First-principles data

With HSE, we obtain for MgZn3Te4 (space group P-43m) a calculated band gap of 2.26 eV. When MgZn3Te4 (alloy, F-43m) is measured, the band gap is 2.4 eV (UV-vis-NIR transmittance).
With HSE, we obtain for BaHSBr (space group P63mc, #186) a calculated smallest direct gap of 5.117 eV.
With MS-PBEl, we obtain for infinite-layer CaCuO2 (under uniaxial strain of +1% in the [100] direction) a density of states within about 0.2 eV of the Fermi level of 0.175 states/eV per atom, a mean Fermi velocity of 6.833 10⁵ m/s, an energy relative to the unstrained cell of 0.634 meV/atom and a uniaxial stress, positive in tension of 2.115 GPa.
Calculations on TaNi6Zn (space group P-6m2) with r²SCAN yield a phonon-limited resistivity at 300 K of 26.3 μΩ cm.
Calculations on LaTaN2O (space group Fmm2, #42) with LDA yield a hole mass (harmonic mean over directions) of 3.268 m_e.
Calculations on Ti5Ga (space group Cmmm) with MACE-MPA-0 (machine-learned potential) yield an energy of formation of -0.20 eV/atom.
Calculations on L10 TaIr with r²SCAN yield a lattice constant a of 2.866 Å, a lattice constant c of 3.854 Å, a density of 19.57 g/cm³, a mean distance to the nearest neighbour of 2.797 Å and a shortest distance from Ir to another atom of 2.797 Å.
Calculations on In2Al2PSb3 (space group P3m1, #156) (lattice parameters set to In2Ga2PSb3 values) with PET-MAD-S 1.6 (machine-learned potential) yield a lowest optical phonon at the zone centre (negative if imaginary) of 31.34 cm⁻¹.